Computed values

Task: estimate the MACE-MPA-0+D3(BJ) (machine-learned potential) result for a nanosheet of BiSb3Se2Te4 (Cm) (2L).
Answer: cleavage energy Ecl 0.44 J m⁻²

Task: estimate the MACE-MPA-0 (machine-learned potential) result for a neutral Th-on-Co antisite in ThCoSi3 (I4mm) (25-atom cell, from the pure elements).
Answer: E_f 6.92 eV

Task: estimate the r2SCAN result for Hf substituting for Ti in TiW (Cmmm) (1 in 16) (remark: doubtful: it includes the strain energy of another functional's geometry).
Answer: substitution energy 0.47 eV

Q: What does PBEsol give for the Li4PH(0 0 1) surface (I4_1/a) (9.0 Å slab)?
A: The specific surface energy is 0.73 J m⁻².

Task: estimate the rSCAN result for ZrHfO4 (I4_1/a) (remark: doubtful: it includes the strain energy of another functional's geometry).
Answer: enthalpy of formation -3.84 eV atom⁻¹

Task: estimate the PBEsol result for the Ti4C3N(11-20) surface (R-3m) (6.0 Å slab).
Answer: average nearest-neighbor distance 1.996 Å, height difference between the highest and lowest nuclei in the film 4.503 Å and shortest interatomic distance d_min 1.968 Å

Task: estimate the MACE-MPA-0+D3(BJ) (machine-learned potential) result for La substituting for Ba (13-fold site) in Ba3Sc2S6 (Fmmm) (1 in 9).
Answer: substitution energy 0.08 eV

Q: What does optB88-vdW give for LaCrGe3 (P6_3/mmc)?
A: The net spin moment is 0.24 μB/atom.
Measurements on it find a saturation moment per atom of 0.25 μB (hexagonal).